Calculated properties

Experimentally, unstrained Cu (Fm-3m) has a plasma energy of 9.04 eV (unscreened Drude value), a plasma energy of 8.8 eV (Drude fit to optical data) and a plasma energy of 9.3 eV (bulk, Drude parameter). At the r2SCAN+D3(BJ)-ATM level, Cu in Fm-3m, no. 225 ([001] axis strained by +2%, remaining dimensions unchanged) shows a N(E) within ~0.2 eV of EF of 0.286 states/eV per atom, a ⟨vF⟩ of 11.38 10⁵ m/s, a directionally averaged bare plasma frequency of 9.237 eV, a basal-plane Drude plasma energy ħω_p of 9.235 eV, an intraband plasma frequency ωp (E ∥ c) of 9.241 eV and a directionally averaged resistivity–mean free path product of 6.603 10⁻¹⁶ Ω m².
At the PBEsol level, NbLi3O4 in I4/mmm, no. 139 (under biaxial strain of +1.5% in the (110) plane) shows a computed minimum direct band gap of 1.182 eV.
According to PET-OMAD-S (machine-learned potential), PdMoV in P4/nmm, no. 129 has a compression modulus of 217 GPa.
According to HSE12s, Pt3GeSi2 in C222, no. 21 (remark: doubtful) has a lowest Γ-point phonon frequency excluding acoustic modes (imaginary reported as negative) of 56.58 cm⁻¹.
At the LDA level, AlMn in Pm-3m, no. 221 (under biaxial strain of +1% in the (111) plane) shows a cell volume per atom of 12.1 Å^3/atom.
At the HSE06 level, InAsO4 in Cmcm shows a lowest Γ-point phonon frequency excluding acoustic modes (imaginary reported as negative) of 93.05 cm⁻¹.
According to PBEsol, Nb2Si3C5 in P3m1, no. 156 has a N(E) within ~0.2 eV of EF of 0.388 states/eV per atom, a VRH shear modulus G of 97.35 GPa, an E_VRH of 252.0 GPa, an elastic tensor component C11 of 384.6 GPa, an elastic tensor component C12 of 117.4 GPa and an elastic tensor component C13 of 111.9 GPa.
At the PBEsol level, C49 TiSi2 in Cmcm, no. 63 (uniaxially strained by +4.5% along [001]) (remark: without LO-TO splitting) shows a top zone-centre optical mode of 429 cm⁻¹.
At the r2SCAN+rVV10 level, Sn2SSeTe2 in R3m, no. 160 (remark: doubtful: it includes the strain energy of another functional's geometry) shows a formation energy per atom of -0.04 eV per atom.
At the r2SCAN level, Mg3Sb2O8 in R-3m, no. 166 (remark: doubtful: two programs disagree under PBEsol) shows a refractive index difference ne − no of 0.060.
According to HSE06, V2PbO6 in C222, no. 21 has a cell volume per atom of 15.2 Å^3/atom.
According to PBEsol+DMFT, GaRhSr in P4/nmm, no. 129 (under biaxial strain of +1.5% in the (001) plane) has a maximum long-time d-shell magnetic moment in the paramagnetic phase of 0.037 Bohr magnetons, a largest instantaneous d-shell magnetic moment of 1.115 Bohr magnetons and a quasiparticle mass enhancement 1/Z of 1.031.
According to PBEsol, WScN3 in P2_1/m, no. 11 has a formation energy per atom of -1.04 eV per atom.
At the PET-OMAD-S+D3(BJ) (machine-learned potential) level, NaBaAlH6 in F-43m shows a cell volume per atom of 11.6 Å^3/atom.
Measurements on unstrained VBiO4 (phase not stated) find a refractive index of 2.45 (single crystal, at 670 nm, mean refractive index). At the PBEsol level, tetragonal scheelite VBiO4 in I4_1/a, no. 88 (under biaxial strain of +2% in the (001) plane) shows a lowest Γ-point phonon frequency excluding acoustic modes (imaginary reported as negative) of 56.40 cm⁻¹, a mean high-frequency relative permittivity of 7.204, a mean long-wavelength refractive index of 2.684 and a refractive index difference ne − no of -0.203.
According to HSE06, PtRuZrSc in F-43m, no. 216 (under biaxial strain of +1% in the (001) plane) has a lowest Γ-point phonon frequency excluding acoustic modes (imaginary reported as negative) of 111.2 cm⁻¹.
At the HSE12s level, Ag2Mg2Ba in I4/mmm, no. 139 shows a N(E) within ~0.2 eV of EF of 0.498 states/eV per atom.
At the r2SCAN level, Sc5Y3O4 in C2, no. 5 shows a N(E) within ~0.4 eV of EF of 0.620 states/eV per atom, an ω_max(Γ) of the simulation cell of 463.3 cm⁻¹ and an enthalpy of mixing ΔH_mix from the I41/amd end members Sc2O and Y2O of 47.67 meV per atom.
At the TPSSh level, Pb3Sn3S2Se4 in C2, no. 5 (remark: doubtful: the run may have ended in a false, metastable or unconverged electronic or spin state) shows a computed minimum direct band gap of 0.160 eV.
At the r2SCAN level, SnAuAg4 in C2, no. 5 (uniaxially strained by -3.6% along [001]) shows a computed band gap of 0.00 eV.
According to PBEsol, In2GeS in R-3m, no. 166 has a computed band gap of 0.00 eV.
At the HSE06 level, RbLiZrF6 in P312 (remark: doubtful) shows a conduction-band effective mass of 5.56 m0.
At the r2SCAN level, L12 Ni3Au shows a N(E) within ~0.2 eV of EF of 1.380 states/eV per atom, a ⟨vF⟩ of 2.569 10⁵ m/s, a spin polarization around the Fermi energy of -78.73 % and a highest spin moment of any atom of 0.713 Bohr magnetons.
When CaGeF6 (Fm-3m) is measured, a = 7.96 Å (ordered ReO3 type, high-temperature form, at or above 390 K). At the HSE06 level, CaGeF6 in Fm-3m, no. 225 shows a theoretical density of 2.817 g/cm³, a mean distance to the closest neighbouring atom of 1.856 Å, a lattice parameter along the a axis of 8.115 Å and an average Ge-site bond length (6 nearest neighbors) of 1.799 Å.